Computed values

At the r²SCAN level, hexagonal Ga2Se3 in P61 shows an atomic volume of 25.3 A^3/atom. Experiment gives Ga2Se3 (Cc) a volume of 24.56 Å³/atom (diffraction). According to GGA-PBEsol, rhombohedral Ag2AlGaO4 in R-3m has an atomic volume of 11.4 A^3/atom. At the GGA-PBEsol level, hexagonal LaNiAl in P-6m2 shows an atomic volume of 21.2 A^3/atom. At the GGA-PBEsol level, tetragonal GeS2 in I-42d (+1.5% [001] uniaxial strain) shows an atomic volume of 23.4 A^3/atom. Measurements on unstrained GeS2 (I-42d) find a volume of 22.88 Å³/atom (diffraction).